Computed values

At the DFT (r2SCAN) level, Ga5AlP2As4 [R3] (remark: without LO-TO splitting) shows a highest Γ-point phonon frequency of 409 cm⁻¹.

At the DFT (r2SCAN) level, Si2N2O [No. 36] (remark: without LO-TO splitting) shows a highest Γ-point phonon frequency of 1087 cm⁻¹.

According to rVV10, BiAsSe [No. 12] (at a pressure of 1.5 GPa) (remark: without LO-TO splitting) has a highest Γ-point phonon frequency of 202 cm⁻¹.

According to N12, Ga4B2As3Sb3 [No. 156] (remark: without LO-TO splitting) has a highest Γ-point phonon frequency of 631 cm⁻¹.

According to PET-MAD-S 1.6 (machine-learned potential), MgZn7SSe7 [P3m1] (remark: without LO-TO splitting) has a highest Γ-point phonon frequency of 342 cm⁻¹.

According to r2SCAN+rVV10, RuBr3 [C2/m] (remark: without LO-TO splitting) has a highest Γ-point phonon frequency of 242 cm⁻¹.

At the DFT (r2SCAN) level, MgCd2S2Se [Imm2] (remark: without LO-TO splitting) shows a highest Γ-point phonon frequency of 334 cm⁻¹.

At the r2SCAN+D3(BJ)-ATM level, KTlAgTaSe4 [No. 23] (remark: without LO-TO splitting) shows a highest Γ-point phonon frequency of 269 cm⁻¹.

At the SevenNet-l3i5 (machine-learned potential) level, NiTa [P4/nmm] (remark: without LO-TO splitting) shows a highest Γ-point phonon frequency of 230 cm⁻¹.

According to DFT (r2SCAN), Ca3BrCl5 [No. 38] (remark: without LO-TO splitting) has a highest Γ-point phonon frequency of 236 cm⁻¹.

According to MACE-MPA-0 (machine-learned potential), Co5As [No. 65] (remark: without LO-TO splitting) has a highest Γ-point phonon frequency of 227 cm⁻¹.

According to r2SCAN+D3(BJ), YHBrI [No. 186] (at a pressure of 3 GPa) (remark: without LO-TO splitting) has a highest Γ-point phonon frequency of 1091 cm⁻¹.

At the DFT (PBEsol) level, BeHg3Te4 [No. 115] (remark: without LO-TO splitting) shows a highest Γ-point phonon frequency of 413 cm⁻¹.

As measured, unstrained Cu2ZnSnS4 (I-4) has a highest zone-centre phonon of 352 cm⁻¹ (single crystal, polarised Raman scattering). According to DFT (PBEsol), kesterite Cu2ZnSnS4 ((001) biaxial strain, ε = -1.2%) (remark: without LO-TO splitting) has a highest Γ-point phonon frequency of 344 cm⁻¹.

According to DFT (PBEsol), Mg2Pb2SnS5 [R3m] (-2.4% uniaxial strain along [0001]) (remark: without LO-TO splitting) has a highest Γ-point phonon frequency of 312 cm⁻¹.

At the hybrid DFT (HSE06) level, Ba2PbSnSe3S [No. 6] (remark: without LO-TO splitting) shows a highest Γ-point phonon frequency of 195 cm⁻¹.

According to DFT (PBEsol), ScCa2BiO6 [R3] (+3.38% shear strain between [0001] and [11-20]) (remark: without LO-TO splitting) has a highest Γ-point phonon frequency of 655 cm⁻¹.

At the DFT (r2SCAN) level, ordered CuGa0.5Al0.5TeSe [No. 5] (remark: without LO-TO splitting) shows a highest Γ-point phonon frequency of 329 cm⁻¹.

According to PET-OMAD-S+D3(BJ) (machine-learned potential), ordered Ba0.75Ca0.25S [No. 123] (remark: without LO-TO splitting) has a highest Γ-point phonon frequency of 290 cm⁻¹.

In experiments on unstrained CdO (rocksalt, Fm-3m), the highest zone-centre phonon is 262 cm⁻¹ (infrared measurements). At the BLYP level, CdO [Fm-3m] (+2.4% biaxial strain in the (001) plane) (remark: without LO-TO splitting) shows a highest Γ-point phonon frequency of 285 cm⁻¹.

At the DFT (r2SCAN) level, GeTe2 [No. 43] (+3% biaxial strain in (001), no Poisson relaxation) (remark: without LO-TO splitting) shows a highest Γ-point phonon frequency of 252 cm⁻¹.

At the PET-OMat-S (machine-learned potential) level, Co4Zn [No. 87] (at a pressure of 16 GPa) (remark: without LO-TO splitting) shows a highest Γ-point phonon frequency of 309 cm⁻¹.

At the SevenNet-0+D3(BJ) (machine-learned potential) level, LaAsO3 [No. 160] (remark: without LO-TO splitting) shows a highest Γ-point phonon frequency of 697 cm⁻¹.

At the DFT (PBEsol) level, NaAlAsH [No. 186] (at a pressure of 9 GPa) (remark: without LO-TO splitting) shows a highest Γ-point phonon frequency of 1738 cm⁻¹.

Experiment gives unstrained YTaO4 (C2/c) a highest zone-centre phonon of 825 cm⁻¹ (powder, Raman at room temperature). According to PBE0, M-YTaO4 (+1% axial strain in the [100] direction) (remark: without LO-TO splitting) has a highest Γ-point phonon frequency of 828 cm⁻¹.

According to DFT (r2SCAN), černýite (Cu2CdSnS4) (-1.2% axial strain in the [001] direction) (remark: without LO-TO splitting) has a highest Γ-point phonon frequency of 347 cm⁻¹.

At the DFT (PBEsol) level, Ba4BiTe2Br [I4/mmm] (remark: without LO-TO splitting) shows a highest Γ-point phonon frequency of 105 cm⁻¹.

According to DFT (PBEsol), MoSiGe [P3212] (at 3 GPa) (remark: without LO-TO splitting) has a highest Γ-point phonon frequency of 363 cm⁻¹.

At the DFT (PBEsol) level, CaAs2O6 [C2/m] (remark: without LO-TO splitting) shows a highest Γ-point phonon frequency of 950 cm⁻¹.

At the DFT (r2SCAN) level, NbRuMo4 [No. 35] (remark: without LO-TO splitting) shows a highest Γ-point phonon frequency of 256 cm⁻¹.

At the DFT (PBEsol) level, TaCo2Ga [Fm-3m] (-3.6% biaxial strain in the (001) plane, other dimensions held) (remark: without LO-TO splitting) shows a highest Γ-point phonon frequency of 256 cm⁻¹.

At the DFT (r2SCAN) level, PtAu3 [C2/m] (+1.2% biaxial strain in the (001) plane) (remark: without LO-TO splitting) shows a highest Γ-point phonon frequency of 156 cm⁻¹.